formula, symmetry, system, functional, remark, result, experiment
Ni3Pt4Pd, #99, -, PBEsol, -, formation energy per atom 0.0 eV per atom, -
Ni2Fe3, #123, +1% biaxial strain in the (001) plane, EAM (force field), doubtful: it relaxed to a cell whose proportions differ from the given one's by over 8%, V/N 11 Å³/atom, -
W3CrCN3, #156, -, WC, doubtful: it includes the strain energy of another functional's geometry, formation energy per atom -0.3 eV per atom, -
BiSb5S6, #156, -, r2SCAN+rVV10, -, computed energy band gap 0.0 eV, -
Al3Co3TaTi, #25, at 1.5 GPa, PBEsol, -, first-shell Ta bond distance (max.) 2.777 angstrom; volumetric strain -0.852 %, -
tungsten(VI) oxide, #221, -0.75% biaxial strain in the (001) plane, BLYP, -, V/N 14 Å³/atom, unstrained WO3 (P21/c): volume 13.22 Å³/atom (diffraction)
YNbPtZn, Pm, -, revPBE, doubtful: it includes the strain energy of another functional's geometry, formation energy per atom -0.4 eV per atom, -
SnHf2Se6, #71, -, revPBE, -, computed energy band gap 0.0 eV, -
Ta2AgLiO6, #146, -, WC, -, electron band mass 0.86 m0, -
In2TeS, #123, -, LDA+SOC, -, density of electronic states g(E) within roughly 0.2 eV on either side of the Fermi level 0.456 states/eV per atom, -
GeBiSbS4, #160, -, LDA, -, V/N 22 Å³/atom, -
Ti2PbCaO5S, #38, -, LDA, -, "computed direct gap Eg,dir 1.730 eV", -